Calculated properties

- B2 GaCo(110) slab, film thickness 10.2 Å: DFT (PBEsol) theoretical Eg 0.00 eV
- CsCl-type MgLi: DFT (r2SCAN) mean atomic volume 20.1 Å³/atom
- B20 CoGe (space group P2₁3, no. 198): hybrid DFT (HSE06) (remark: doubtful: the step to a band edge, which was taken from another method's bands, may not hold here) theoretical Eg 0.00 eV [experiment: band gap 0 eV (metallic, no gap)]
- MoWS2Se2 (space group P3m1), Te substituting for Se (next to 3 Mo), 1 in 8: MACE-MPA-0+D3(BJ) (machine-learned potential) energy of substitution 0.81 eV
- trigonal AlGaP₂(11-20) slab (space group P3m1, no. 156), film thickness 11.5 Å: HSE06@PBE ionisation energy 6.00 eV
- orthorhombic NiPtSi₂ (space group Pmc2₁, no. 26): DFT-LDA near-Fermi-level density of states (DOS, window half-width ≈ 0.2 eV) 0.237 states/eV per atom
- rock-salt CaSe, neutral interstitial Li (Liᵢ), 32-atom supercell, Se-rich conditions: DFT (PBE) (remark: doubtful: it includes the strain energy of another functional's geometry) E_form 1.42 eV
- monoclinic Sn₃HfO₈ (space group P2/m, no. 10), neutral O-site vacancy (V_O) (site 4 of 4), 24-atom simulation cell: DFT (PBE) mean outward relaxation of the nearest neighbours around the defect 0.012 Å, maximum change in position of a host atom 0.207 Å